rhombohedral Bi: theory against experiment

### Lattice constant c
| source | value | notes |
|---|---|---|
| r2SCAN0 | 12.78 Å | calculated |
| PBEsol | 11.63 Å | calculated |
| MS2 | 11.49 Å | calculated |
| SCAN | 11.62 Å | calculated |
| BEEF-vdW | 12.59 Å | calculated |
| revPBE | 12.6 Å | calculated |
| r2SCAN | 12.36 Å | calculated |
| HSE06 | 12.22 Å | calculated |
| LAK | 13.79 Å | calculated |
| HSE06+D3 | 11.52 Å | calculated |
| PBE | 12.13 Å | calculated |
| LDA | 11.49 Å | calculated |
| PBE0 | 12.38 Å | calculated |
| vdW-DF3-opt2 | 11.84 Å | calculated |
| expt. | 11.862 Å | α, 298 K, hexagonal cell, average of several determinations |

### Density
| source | value | notes |
|---|---|---|
| LDA | 10.32 g/cm³ | calculated |
| rev-vdW-DF2 | 9.68 g/cm³ | calculated |
| r2SCAN+rVV10 | 9.77 g/cm³ | calculated |
| r2SCAN | 9.454 g/cm³ | calculated |
| PBE | 9.425 g/cm³ | calculated |
| PBEsol | 10.08 g/cm³ | calculated |
| r2SCAN+D4 | 9.66 g/cm³ | calculated |
| expt. | 9.8 g/cm³ | rhombohedral, 298 K |
| expt. | 9.75 g/cm³ | arsenic structure |
| expt. | 9.78 g/cm³ | - |
| expt. | 9790 kg/m³, or 9.79 g/cm³ | α, 293 K |

### C11
| source | value | notes |
|---|---|---|
| PET-OMat-S (machine-learned potential) | 54.23 GPa | calculated |
| revPBE | 59.6 GPa | calculated |
| PBEsol | 77.07 GPa | calculated |
| vdW-DF2 | 52.7 GPa | calculated |
| PBE | 66.01 GPa | calculated |
| LDA | 85.21 GPa | calculated |
| HSEsol | 87.4 GPa | calculated |
| vdW-DF3-opt2 | 75.5 GPa | calculated |
| r2SCANh | 74.3 GPa | calculated |
| PBE0 | 76.3 GPa | calculated |
| r2SCAN | 72.3 GPa | calculated |
| HSE06+D3 | 98.2 GPa | calculated |
| MACE-MPA-0 (machine-learned potential) | 50.31 GPa | calculated |
| r2SCAN+rVV10 | 80.5 GPa | calculated |
| expt. | 63.7 GPa | trigonal, single crystal, 298 K, adiabatic |
| expt. | 62.8 GPa | trigonal, single crystal, 293 K |
| expt. | 63.5 GPa | single crystal, 300 K |

### Lattice thermal conductivity at 300 K
| source | value | notes |
|---|---|---|
| r2SCAN+rVV10 | 3.3 W/(m K) | calculated |
| expt. | 8.4 W/(m K) | thermal conductivity, rhombohedral, 298 K |
| expt. | 7.9 W/(m K) | thermal conductivity, rhombohedral, 298 K |

### Poisson's ratio
| source | value | notes |
|---|---|---|
| vdW-DF3-opt2 | 0.297 | calculated |
| PBEsol | 0.334 | calculated |
| BEEF-vdW | 0.299 | calculated |
| PBE+D3 | 0.293 | calculated |
| r2SCAN0 | 0.259 | calculated |
| B3LYP | 0.271 | calculated |
| BLYP | 0.306 | calculated |
| r2SCAN | 0.289 | calculated |
| PET-OMAD-S (machine-learned potential) | 0.316 | calculated |
| PBE | 0.306 | calculated |
| PBE0 | 0.276 | calculated |
| revPBE+D3 | 0.286 | calculated |
| r2SCANh | 0.287 | calculated |
| LDA | 0.302 | calculated |
| expt. | 0.33 | isotropic |

### Grüneisen parameter at 300 K
| source | value | notes |
|---|---|---|
| PET-OMAD-S (machine-learned potential) | 0.911 | calculated |
| r2SCAN+rVV10, quasi-harmonic to first order | 0.98 | calculated |
| r2SCAN+rVV10 | 0.99 | calculated |
| PBEsol | 0.901 | calculated |
| expt. | 1.12 | from cV/beta extrapolated to 0 K |
| expt. | 1.11 | thermodynamic |